Calculated properties

1. RbNa2CoV2O8 (P-3m1): r2SCAN+rVV10 ρ_calc 3.95 g/cm^3, E_hull (compound itself excluded from the hull) 48 meV per atom, cohesive energy (E_coh) 5.15 eV/atom
2. Pb3Bi2Te6 (Fddd): derived from perturbation theory for the dielectric response (r2SCAN) largest principal refractive index 5.92, mean Born effective charge Z* of bismuth 9.85 e
3. HfSiO4 (I41/amd), temperature: 300: Boltzmann equation in the hybrid HSE06 orientationally averaged κph at room temperature from the BTE with HSE06 force constants 19.96 W m⁻¹ K⁻¹, smallest principal value of the lattice thermal conductivity tensor at room temperature (HSE06) 18.9 W m⁻¹ K⁻¹, ratio of maximum to minimum directional lattice thermal conductivity at room temperature from the Boltzmann transport equation with HSE06 1.17, HSE06 mean relative line width of the phonon modes at room temperature from the Peierls-Boltzmann equation 1.01 %; vs lab value: thermal conductivity 13.3 W/(m K) (polycrystal, 97.6% dense, 303 K, laser flash and hot disk)
4. PtAu2Al6 (Immm), wavelength: 633, thickness: 10: PBEsol, for the best-conducting or the mean polarisation lowest plasmon energy ħω_p (highest-conductivity or averaged polarization) 2.34 eV
5. PdSnTe (P213): r2SCAN+rVV10 ΔHf -0.44 eV/atom
6. Ti4MoN3 (Cmcm): r²SCAN magnetic moment per atom 0.00 μB per atom
7. InAsSe (Pnma): TASK excess of the minimum direct energy gap over Eg (DFT, TASK functional) 0.02 eV
8. ScAlN2 (Pna21): DD-RSH-CAM calculated E_gap 5.05 eV
9. Cu3Au3Nb2Se8 (R3m): HSE06 calculated E_gap 1.83 eV
10. Cd3Sn (Pm-3m): r2SCAN+rVV10 bulk modulus B 57 GPa
11. Sc6CoTe2 (P-62m): LDA volume per atom 20.0 Å³/atom
12. LiCaYPd2 (Pnma): PBEsol ρ_calc 5.35 g/cm^3, E_hull (compound itself excluded from the hull) 64 meV per atom, total DOS at the Fermi energy 0.43 per eV per atom
13. Ga2Al3 (R-3m), (10-11) surface: r²SCAN surface energy per unit area 0.70 J m-2
14. Ag3Cu8AuO6 (C2/m): r2SCAN+U volume per atom 14.5 Å³/atom
15. (10-10)-oriented Mg4P6N12Te surface (R3m): r²SCAN (remark: may be polar) surface energy per unit area 1.88 J m-2
16. Mg15Ti2O14NF4 (P-3m1): r2SCAN, from the Fermi surface average plasma frequency ωp 2.05 eV
17. Cd2AsI (Pmc21): HSE06+D3 magnetic moment per atom 0.00 μB per atom
18. (110)-oriented LaThGe2MoN7 surface (Cmm2): r²SCAN (remark: may be polar) surface energy per unit area 1.41 J m-2
19. TaRe5Te8 (P1): r2SCAN+rVV10 magnetic moment per atom 0.00 μB per atom
20. Sn3GeS4 (R3): r2SCANh calculated E_gap 2.37 eV; vs lab value: Ge0.25Sn0.75S (Pnma): band gap 1.27 eV (nanostructure, diffuse reflectance)
21. NiMnPt2O6 (Cmmm): r2SCAN+U shear modulus G 76 GPa, Young's modulus of elasticity 203 GPa
22. Hg2Se5 (C2), temperature: 300: r2SCAN+rVV10 lattice thermal conductivity along the c axis at room temperature (BTE, r2SCAN) 0.79 W m⁻¹ K⁻¹
23. stannite Ag2ZnSnS4: r2SCAN+rVV10 ρ_calc 4.86 g/cm^3, E_hull (compound itself excluded from the hull) 27 meV per atom, cohesive energy (E_coh) 3.44 eV/atom; vs lab value: Ag2ZnSnS4 (pirquitasite, I-4): density 4.822 g/cm³ (X-ray density, natural mineral)
24. Lu3Cu6ScIn2O12 (C2/m): r2SCAN+U magnetic moment per atom 0.00 μB per atom